Simulation summary

rhombohedral Ti5VAlC3 (#160), +1% uniaxial strain along [0001] / r²SCAN / net magnetic moment 0.10 μB/atom
orthorhombic MnFeIn (#62) / SevenNet-l3i5 (machine-learned potential) (remark: doubtful: it relaxed to a cell whose proportions differ from the given one's by over 8%) / lowest optical phonon at the zone centre (negative if imaginary) 44.50 cm⁻¹
monoclinic Bi2GaS4I (#12), on the lattice of Bi2InS4I / HLE17 / mean electron effective mass 0.52 m_e
RuNiPtGa (F-43m) / optB88-vdW+SOC / density of states within about 0.2 eV of the Fermi level 1.424 states/eV per atom
Na3ScCl6 (R3), on the lattice of Na3LuCl6 / HSE06 / mean distance to the nearest neighbour 2.603 Å / mean distance from the Sc site to its 6 nearest neighbours 2.512 Å
monoclinic ZrSeTe (#12), -0.8% uniaxial strain along [010] / r2SCAN+D3(BJ) / volume 28.3 Å³/atom
Ga2AlN2P (Imm2) / MACE-MPA-0 (machine-learned potential) / elastic Debye temperature 469.6 K
monoclinic PtAgCu2 (#10) / vdW-DF3-opt1 / volume 13.9 Å³/atom
orthorhombic RePt3O6 (#65) / GGA-PBEsol / density of states within about 0.2 eV of the Fermi level 0.565 states/eV per atom
Ir6CoSi7 (P4/mmm) / GGA-PBEsol / density 13.15 g/cm³ / mean distance to the nearest neighbour 2.541 Å / lattice constant a 2.811 Å / lattice constant c 22.52 Å / mean distance from the Ir site to its first shell of neighbours 2.654 Å
tetragonal BaFCl (#129) / TPSS / mean electron effective mass 0.55 m_e
trigonal BaAlGeH (#156), +0.5% uniaxial strain along [0001] / TASK / calculated smallest direct gap 1.860 eV
orthorhombic TaNbRu2Cu4 (#25), -2% uniaxial strain along [001] / GGA-PBEsol / calculated band gap 0.00 eV
SC16 aluminum arsenide / PET-OMat-S (machine-learned potential) / Vickers hardness (empirical estimate) 5.590 GPa / longitudinal speed of sound in a polycrystal 5.387 km/s / transverse speed of sound in a polycrystal 3.077 km/s / elastic Debye temperature 365.3 K; vs measured: AlAs (F-43m): Knoop hardness 5 GPa, longitudinal speed of sound 5.7 km/s (approximate, derived from GaAs/AlAs superlattice line frequencies with elastic model, along growth axis, Raman folded acoustic phonons); AlAs (cubic, F-43m): Debye temperature 417 K (300 K)
monoclinic Ga5P3As2 (#5), -2% biaxial strain in the (010) plane / HSE06@PBE / calculated band gap 1.89 eV; vs measured: unstrained GaAs0.4P0.6 (alloy, F-43m): band gap 2.1 eV (300 K)
rhombohedral Hf3Cr2C4N (#160) / MACE-MPA-0 (machine-learned potential) / bulk modulus 242 GPa
MgScPdNi (F-43m) / LDA / volume 15.0 Å³/atom
SrPdFeP2 (F222), on the lattice of SrPdFeAs2 / r²SCAN / density of states within about 0.4 eV of the Fermi level 0.427 states/eV per atom / largest spin moment on one atom 2.731 μB
tetragonal MgCdSe2 (#122) / PET-OMAD-S (machine-learned potential) / volume 27.1 Å³/atom
hexagonal SrNbB4 (#191) / GGA-PBEsol / lowest optical phonon at the zone centre (negative if imaginary) 149.3 cm⁻¹
monoclinic VMo3S7Se (#8) / rVV10 / density of states within about 0.4 eV of the Fermi level 0.335 states/eV per atom
orthorhombic CoPdNi (#44) / r²SCAN / density of states within about 0.2 eV of the Fermi level 0.717 states/eV per atom / mean Fermi velocity 3.890 10⁵ m/s / spin polarisation near the Fermi level -64.69 % / largest spin moment on one atom 2.106 μB
3R-niobium disulfide (#160), +1% uniaxial strain along [11-20] / r2SCAN+D3(BJ) / volume 19.5 Å³/atom
rhombohedral GaSc4N5 (#166) / PET-OMat-S (machine-learned potential) / volume 11.2 Å³/atom
Sc4RuCo (P4/mmm), +1% biaxial strain in the (001) plane / GGA-PBEsol / net magnetic moment 0.11 μB/atom
orthorhombic GaAlSbAs (#25) / HSE06 / calculated smallest direct gap 0.983 eV
monoclinic AsOFCl2 (#14), at 4 GPa / r2SCAN+D3(BJ) / mean electron effective mass 0.85 m_e
NaIn2GaI4 (P2/m) / PET-OMat-S (machine-learned potential) (remark: without LO-TO splitting) / highest zone-center phonon frequency 115 cm-1
rhombohedral silver bismuth selenide (#166), at 6 GPa / HSE06 / onset of strong absorption (10 per μm) 1.922 eV / reflectance at 589 nm 49.85 % / refractive index at 589 nm 5.604 / extinction coefficient at 589 nm 1.041 / refractive index at 193 nm 1.022 / extinction coefficient at 193 nm 1.695
rhombohedral Ti3Ni4 (#148), at 3 GPa / MEAM (force field) / volume 12.9 Å³/atom; vs measured: Ti3Ni4 (R-3) at ambient pressure: volume 13.03 Å³/atom (293 K, diffraction)
C4H3F2N (Pbca), at 1 GPa / GW (G0W0 from r2SCAN) / calculated band gap 6.04 eV
tetragonal Cs2RbIrF6 (#87) / GGA-PBEsol / volume 19.7 Å³/atom